DFT results

N12 run on HgZn3STe3 (space group No. 160) (remark: without LO-TO splitting) finished: highest phonon wavenumber at q = 0 (without LO–TO splitting) = 304 cm-1
GGA-PBEsol run on BeHg4S5 (space group I-4) (remark: without LO-TO splitting) finished: highest phonon wavenumber at q = 0 (without LO–TO splitting) = 498 cm-1
GGA-PBEsol run on BaScMg (space group No. 74) (remark: without LO-TO splitting) finished: highest phonon wavenumber at q = 0 (without LO–TO splitting) = 204 cm-1
MACE-MPA-0 (machine-learned potential) run on L21 ZrRu2Sn, (001) in-plane biaxial strain of +1% (remark: without LO-TO splitting) finished: highest phonon wavenumber at q = 0 (without LO–TO splitting) = 210 cm-1
GGA-PBEsol run on ordered MgSe0.25Te0.75 (space group No. 160), ε_biax = -2.4% in the (0001) plane, all other strains zero (remark: without LO-TO splitting) finished: highest phonon wavenumber at q = 0 (without LO–TO splitting) = 321 cm-1
HSE03 run on ordered Sr0.5Ca0.5N2 (space group No. 5), under uniaxial strain of +2% in the [010] direction (remark: without LO-TO splitting) finished: highest phonon wavenumber at q = 0 (without LO–TO splitting) = 1658 cm-1
GAM run on HfTi2Ga (space group Pmmm) (remark: without LO-TO splitting) finished: highest phonon wavenumber at q = 0 (without LO–TO splitting) = 254 cm-1
GGA-PBEsol run on ordered Si0.1Ge0.9 (space group No. 160) (remark: without LO-TO splitting) finished: highest phonon wavenumber at q = 0 (without LO–TO splitting) = 387 cm-1
r²SCAN run on Y2ZrAs3 (space group No. 139) (remark: without LO-TO splitting) finished: highest phonon wavenumber at q = 0 (without LO–TO splitting) = 225 cm-1
HSE run on V2Se3 (space group R-3c) (remark: not the ground state; doubtful; without LO-TO splitting) finished: highest phonon wavenumber at q = 0 (without LO–TO splitting) = 333 cm-1
GGA-PBEsol run on K2MnCl4Br2 (space group No. 139), (001) in-plane biaxial strain of -1.2% (remark: without LO-TO splitting) finished: highest phonon wavenumber at q = 0 (without LO–TO splitting) = 350 cm-1
SevenNet-l3i5 (machine-learned potential) run on CaAg5Si (space group No. 123) (remark: without LO-TO splitting) finished: highest phonon wavenumber at q = 0 (without LO–TO splitting) = 240 cm-1
MACE-MPA-0+D3(BJ) (machine-learned potential) run on Sn3ZnO4 (space group No. 38), (001) in-plane biaxial strain of -2% (remark: without LO-TO splitting) finished: highest phonon wavenumber at q = 0 (without LO–TO splitting) = 527 cm-1
GGA-PBEsol run on SrCdOSe (space group No. 186) (remark: without LO-TO splitting) finished: highest phonon wavenumber at q = 0 (without LO–TO splitting) = 517 cm-1
PET-OMAD-S (machine-learned potential) run on NbTiMo2 (space group No. 44) (remark: without LO-TO splitting) finished: highest phonon wavenumber at q = 0 (without LO–TO splitting) = 271 cm-1
r²SCAN run on CdZn4SSe4 (space group No. 44) (remark: without LO-TO splitting) finished: highest phonon wavenumber at q = 0 (without LO–TO splitting) = 295 cm-1
GGA-PBEsol run on Rb2NbSeBr3Cl2 (space group No. 42) (remark: without LO-TO splitting) finished: highest phonon wavenumber at q = 0 (without LO–TO splitting) = 336 cm-1
GGA-PBEsol run on CaZr2SeO8 (space group No. 65) (remark: without LO-TO splitting) finished: highest phonon wavenumber at q = 0 (without LO–TO splitting) = 770 cm-1
PET-MAD-S 1.6 (machine-learned potential) run on Fr2Ga2As2O (space group C2/m) (remark: without LO-TO splitting) finished: highest phonon wavenumber at q = 0 (without LO–TO splitting) = 635 cm-1
SevenNet-l3i5 (machine-learned potential) run on CoPtF6 (space group No. 148), (10-10) in-plane biaxial strain of +0.8% (remark: without LO-TO splitting) finished: highest phonon wavenumber at q = 0 (without LO–TO splitting) = 567 cm-1
PET-MAD-S 1.6 (machine-learned potential) run on KBeP (space group No. 187) (remark: without LO-TO splitting) finished: highest phonon wavenumber at q = 0 (without LO–TO splitting) = 598 cm-1
HSE06+D3 run on AlBr2I (space group P-1) (remark: without LO-TO splitting) finished: highest phonon wavenumber at q = 0 (without LO–TO splitting) = 457 cm-1
GGA-PBEsol run on BiPO4 (space group Cmcm) (remark: without LO-TO splitting) finished: highest phonon wavenumber at q = 0 (without LO–TO splitting) = 1027 cm-1; vs expt.: BiPO4 (P21/c): highest zone-centre phonon 1076 cm⁻¹ (FTIR of powder)
r²SCAN run on BeZn3S4 (space group No. 38) (remark: without LO-TO splitting) finished: highest phonon wavenumber at q = 0 (without LO–TO splitting) = 503 cm-1